Calculated properties

tetragonal cerium niobate by r2SCAN+U -> calculated Eg^dir 1.68 eV; vs experimental value: CeNbO4 (monoclinic fergusonite, C2/c): band gap 3.25 eV (powder, 300 K, diffuse reflectance)
Rb2Rh(CO3)2 [C2/m] by r2SCAN -> calculated Eg^dir 0.79 eV
Na4Ga3Ge3O12I sodalite by HSE06 -> calculated Eg^dir 4.27 eV, calculated electronic band gap Eg with SOC included 3.99 eV, calculated minimum direct band gap with spin-orbit coupling 3.99 eV
Ba2LaF8 [Immm, No. 71] by HSE06 -> calculated Eg^dir 0.38 eV
FeAu2ScO6 [C2/c, No. 15] by HSE06 -> calculated Eg^dir 2.11 eV, calculated electronic band gap Eg with SOC included 2.11 eV
CsSmMo2O8 [P-3m1, No. 164] by HSE06 (remark: 4f levels left out) -> calculated Eg^dir 5.59 eV
aspartic acid (C4H7NO4) [P21, No. 4] by r2SCAN+rVV10 -> calculated Eg^dir 5.09 eV
TaCu3Po4 [P-43m, No. 215] by r2SCAN+rVV10 -> calculated Eg^dir 1.48 eV, calculated electronic band gap Eg with SOC included 0.69 eV
ZnPdTeO6 [P-31c, No. 163] by HSE06 -> calculated Eg^dir 3.29 eV, calculated electronic band gap Eg with SOC included 3.25 eV, calculated minimum direct band gap with spin-orbit coupling 3.30 eV
Cs3BaHg2Cl9 [P-3m1, No. 164] by r2SCAN+rVV10 -> calculated Eg^dir 1.87 eV, calculated electronic band gap Eg with SOC included 1.80 eV
KSm(SO4)2 [P-1, No. 2] by HSE06 (remark: 4f levels left out) -> calculated Eg^dir 7.51 eV
C26H36N2O4 [P-1, No. 2] by r2SCAN+rVV10 -> calculated Eg^dir 2.66 eV